DFT results

Task: estimate the r2SCAN meta-GGA result for Ru3LaB2(21-31) surface (P6/mmm).
Answer: electron work function 3.5 eV

Q: What does HSEsol give for chalcopyrite ZnGeP2 (I-42d)?
A: The calculated E_gap is 1.8 eV.
Experimentally, it has a band gap of 2.0 eV (single crystal, absorption edge and electroreflectance).

Q: What does r2SCAN+rVV10 give for the (12-31) surface of Ta3AsTe3 (P63/m)?
A: The electron work function is 4.5 eV.

Q: What does r2SCAN meta-GGA give for BeCu3S4(110) surface (I-42m) (remark: on the CuBeS2 side of (110), O next to Be, H to S)?
A: The energy barrier for H2O dissociation from the molecularly adsorbed state (r²SCAN) is 0.85 eV, the final-state energy for H2O dissociation onto adjacent sites (r2SCAN) is -0.45 eV and the DFT-r2SCAN transition-state energy for bond cleavage in H2O is -0.324 eV.